Simulation summary

Crystal	Space group	Case	expt.	Theory	Result
Cd₂PCl	-	two-dimensional crystal, two monolayers in the same orientation, cadmium above cadmium	-	PBE+D3(BJ)	cell parameter a 4.302 Å; mean nearest-neighbour (NN) spacing 2.547 Å; thickness excluding van der Waals radii 10.55 Å; center-to-center interlayer distance 6.753 Å
indium monosulfide (InS)	-	two-dimensional crystal, two monolayers in the same orientation, sulfur above sulfur	-	PBE+D3(BJ)	cell parameter a 3.857 Å; mean nearest-neighbour (NN) spacing 2.529 Å; thickness excluding van der Waals radii 13.99 Å; center-to-center interlayer distance 8.801 Å
tungsten ditelluride (WTe₂)	-	two-dimensional crystal, double layer, interlayer rotation 180°, Te at the W top site	-	rev-vdW-DF2	cell parameter a 3.537 Å; mean nearest-neighbour (NN) spacing 2.733 Å; thickness excluding van der Waals radii 10.74 Å; center-to-center interlayer distance 7.105 Å
RbO	Immm	-	a = 4.201 Å (experimental cell quoted from Crystal Structures 1, on the paper's own axes), density 3.65 g/cm³ (273 K)	DFT (PBEsol)	cell parameter a 4.166 Å; b-axis lattice constant 5.931 Å; c-axis lattice parameter 7.021 Å; crystal density 3.885 g/cm3; mean nearest-neighbour (NN) spacing 2.148 Å; mean separation ⟨d⟩ between rubidium and its 6 closest neighbors 2.815 Å
MoSeTe	-	two-dimensional crystal, two monolayers in the same orientation, selenium above tellurium	-	PBE+D3(BJ)	cell parameter a 3.389 Å; mean nearest-neighbour (NN) spacing 2.599 Å; thickness excluding van der Waals radii 10.79 Å; center-to-center interlayer distance 7.291 Å
zirconium disulfide (ZrS₂)	-	two-dimensional crystal, bilayer, 180° twist, S above subsurface S	-	PBE+D3(BJ)	cell parameter a 3.643 Å; mean nearest-neighbour (NN) spacing 2.560 Å; thickness excluding van der Waals radii 8.743 Å; center-to-center interlayer distance 5.822 Å
titanium ditelluride (TiTe₂)	-	two-dimensional crystal, two monolayers in the same orientation, tellurium above titanium	-	PBE+D3(BJ)	cell parameter a 3.661 Å; mean nearest-neighbour (NN) spacing 2.752 Å; thickness excluding van der Waals radii 10.30 Å; center-to-center interlayer distance 6.763 Å
InGaSeTe	-	two-dimensional crystal, two monolayers in the same orientation, tellurium above indium	-	PBE+D3(BJ)	cell parameter a 4.058 Å; mean nearest-neighbour (NN) spacing 2.647 Å; thickness excluding van der Waals radii 13.51 Å; center-to-center interlayer distance 8.316 Å
ordered W₀.₇₅Mo₀.₂₅	P4₂/mmc	-	-	DFT (PBE)	cell parameter a 5.085 Å; c-axis lattice parameter 5.038 Å; crystal density 16.51 g/cm3; mean nearest-neighbour (NN) spacing 2.605 Å; mean separation ⟨d⟩ between molybdenum and its 14 closest neighbors 2.948 Å
HgHfO₃	R3̄c	-	-	DFT (PBEsol)	cell parameter a 5.575 Å; c-axis lattice parameter 14.42 Å; crystal density 10.96 g/cm3; mean nearest-neighbour (NN) spacing 2.114 Å; mean separation ⟨d⟩ between mercury and its 3 closest neighbors 2.213 Å
ordered Ga₀.₅Al₀.₅P	Pmc2₁	-	-	DFT (LDA)	cell parameter a 3.824 Å; b-axis lattice constant 6.616 Å; c-axis lattice parameter 6.294 Å; crystal density 3.309 g/cm3; mean nearest-neighbour (NN) spacing 2.341 Å; mean separation ⟨d⟩ between gallium and its 4 closest neighbors 2.342 Å
B₂CTe	-	two-dimensional crystal	-	rev-vdW-DF2	cell parameter a 3.068 Å; mean nearest-neighbour (NN) spacing 1.802 Å; thickness excluding van der Waals radii 3.116 Å
MoSe2	-	sheet, two layers, turned 180°, Se over Mo	-	PBE+D3(BJ)	cell parameter a 3.277 Å; mean nearest-neighbour (NN) spacing 2.527 Å; thickness excluding van der Waals radii 9.730 Å; center-to-center interlayer distance 6.379 Å
InGaS2	-	sheet	-	r2SCAN+D3(BJ)	cell parameter a 3.711 Å; mean nearest-neighbour (NN) spacing 2.429 Å; thickness excluding van der Waals radii 4.900 Å
indium(III) telluride (In₂Te₃)	-	two-dimensional crystal, bilayer, parallel stacking, Te above subsurface Te	-	PBE+D3(BJ)	cell parameter a 4.266 Å; mean nearest-neighbour (NN) spacing 2.936 Å; thickness excluding van der Waals radii 16.31 Å; center-to-center interlayer distance 9.397 Å
tungsten (W)	-	-	a = 3.165 Å (bcc, 298 K), density 19.3 g/cm³ (cubic)	DFT (PBEsol)	cell parameter a 3.156 Å; crystal density 19.41 g/cm3; mean nearest-neighbour (NN) spacing 2.734 Å; mean separation ⟨d⟩ between tungsten and its 8 closest neighbors 2.734 Å
B₂AsSb	R3m	-	-	DFT (PBEsol)	cell parameter a 3.543 Å; c-axis lattice parameter 17.39 Å; crystal density 5.752 g/cm3; mean nearest-neighbour (NN) spacing 2.116 Å; mean separation ⟨d⟩ between arsenic and its 4 closest neighbors 2.126 Å
WSeTe	-	two-dimensional crystal, two monolayers in the same orientation, tellurium above tungsten	-	PBE+D3(BJ)	cell parameter a 3.395 Å; mean nearest-neighbour (NN) spacing 2.607 Å; thickness excluding van der Waals radii 10.20 Å; center-to-center interlayer distance 6.687 Å
CsCl-type MgLi	-	-	-	DFT (PBEsol)	cell parameter a 3.409 Å; crystal density 1.309 g/cm3; mean nearest-neighbour (NN) spacing 2.952 Å; mean separation ⟨d⟩ between lithium and its 8 closest neighbors 2.952 Å
FeCo₂CSn	P4/mmm	-	-	DFT (PBE)	cell parameter a 3.839 Å; c-axis lattice parameter 3.877 Å; crystal density 8.848 g/cm3; mean nearest-neighbour (NN) spacing 2.082 Å; mean separation ⟨d⟩ between carbon and its 6 closest neighbors 1.926 Å
Bi₃N₄	-	two-dimensional crystal, double layer, interlayer rotation 180°, N at the Bi top site	-	PBE+D3(BJ)	cell parameter a 3.546 Å; mean nearest-neighbour (NN) spacing 2.319 Å; thickness excluding van der Waals radii 18.00 Å; center-to-center interlayer distance 9.811 Å
1T-titanium diselenide	-	-	a = 3.54 Å (CdI2 type), density 5.26 g/cm³ (hexagonal)	PBE+D3(BJ)	cell parameter a 3.481 Å; c-axis lattice parameter 5.850 Å; crystal density 5.568 g/cm3; mean nearest-neighbour (NN) spacing 2.541 Å; mean separation ⟨d⟩ between titanium and its 6 closest neighbors 2.541 Å
HfTiO4	P21212	-	HfTiO4 (Pbcn): density 7.21 g/cm³	DFT (PBEsol)	cell parameter a 4.693 Å; b-axis lattice constant 5.062 Å; c-axis lattice parameter 5.608 Å; crystal density 7.238 g/cm3; mean nearest-neighbour (NN) spacing 1.951 Å; mean separation ⟨d⟩ between hafnium and its 6 closest neighbors 2.069 Å
tungsten diselenide (WSe₂)	-	two-dimensional crystal, double layer, interlayer rotation 180°, Se–Se eclipsed across the interface	-	rev-vdW-DF2	cell parameter a 3.299 Å; mean nearest-neighbour (NN) spacing 2.542 Å; thickness excluding van der Waals radii 10.54 Å; center-to-center interlayer distance 7.171 Å
ordered InSb₀.₇₅P₀.₂₅	P4̄3m	-	-	DFT (r2SCAN)	cell parameter a 6.392 Å; crystal density 5.439 g/cm3; mean nearest-neighbour (NN) spacing 2.698 Å; mean separation ⟨d⟩ between indium and its 4 closest neighbors 2.770 Å
VCo₃	I4/mmm	-	-	DFT (PBEsol)	cell parameter a 3.473 Å; c-axis lattice parameter 7.010 Å; crystal density 8.944 g/cm3; mean nearest-neighbour (NN) spacing 2.456 Å; mean separation ⟨d⟩ between vanadium and its 12 closest neighbors 2.463 Å
CdHg₂STe₂	P3m1	-	-	DFT (PBE)	cell parameter a 4.531 Å; c-axis lattice parameter 11.12 Å; crystal density 6.723 g/cm3; mean nearest-neighbour (NN) spacing 2.733 Å; mean separation ⟨d⟩ between cadmium and its 4 closest neighbors 2.736 Å
IrO2	-	sheet, two layers, turned 180°, O over a deeper O	-	r2SCAN+D3(BJ)	cell parameter a 3.127 Å; mean nearest-neighbour (NN) spacing 2.018 Å; thickness excluding van der Waals radii 6.012 Å; center-to-center interlayer distance 4.205 Å
PtSe2	-	sheet, two layers, turned 180°, Se over a deeper Se	-	PBE+D3(BJ)	cell parameter a 3.716 Å; mean nearest-neighbour (NN) spacing 2.518 Å; thickness excluding van der Waals radii 7.944 Å; center-to-center interlayer distance 5.302 Å
wurtzite gallium arsenide	P6₃mc	-	a = 3.989, c = 6.564 Å (powder); GaAs (zincblende, F-43m): density 5.316 g/cm³ (300 K)	DFT (PBEsol)	cell parameter a 4.011 Å; c-axis lattice parameter 6.607 Å; crystal density 5.219 g/cm3; mean nearest-neighbour (NN) spacing 2.461 Å; mean separation ⟨d⟩ between gallium and its 4 closest neighbors 2.463 Å
bismuth selenide (Bi₂Se₃)	-	two-dimensional crystal	-	PBE+D3(BJ)	cell parameter a 4.118 Å; mean nearest-neighbour (NN) spacing 2.899 Å; thickness excluding van der Waals radii 7.043 Å
AsSbSe₂Te	-	two-dimensional crystal, two monolayers in the same orientation, selenium above arsenic	-	PBE+D3(BJ)	cell parameter a 3.959 Å; mean nearest-neighbour (NN) spacing 2.772 Å; thickness excluding van der Waals radii 16.73 Å; center-to-center interlayer distance 9.768 Å